Simulation summary

compound, space group, case, theory, remark, result, expt.
Hf2VS6, R-3, -1.5% biaxial strain in the (0001) plane, rev-vdW-DF2, -, strain normal to the (0001) plane 0.760 %, -
Ca3AsBrCl2, P4/mmm, -, DFT (r2SCAN), -, formation energy -2.24 eV per atom, -
In3PAs2, Pm, "Pm ordering, 50% unlike pairs", HISS, doubtful: it includes the strain energy of another functional's geometry, energy relative to the Pm order with 44% unlike pairs 0.831 meV/atom, -
SnGeS3, P21/c, -, rev-vdW-DF2, -, volume 24.4 Å³ per atom, volume = 24.47 Å³/atom (diffraction)
NiZn2Ga, P63/mmc, -, PET-OMat-S (machine-learned potential), -, lowest optical phonon at the zone centre (negative if imaginary) 71.12 cm⁻¹, -
Co6GaAl5, Cmmm, -, SevenNet-0 (machine-learned potential), -, lowest optical phonon at the zone centre (negative if imaginary) 101.3 cm⁻¹, -
MgSc2Ge2, P4/mbm, +2.25% shear strain between [001] and [110], DFT (r2SCAN), -, density of states within about 0.2 eV of the Fermi level 0.282 states/eV per atom; energy relative to the unstrained cell 2.440 meV/atom; shear stress 1.802 GPa, -
Ru2IrCo3Ni2, Pmmm, -, OFR2, -, density of states within about 0.2 eV of the Fermi level 1.080 states/eV per atom; spin polarisation near the Fermi level -7.56 %; largest spin moment on one atom 1.692 μB, -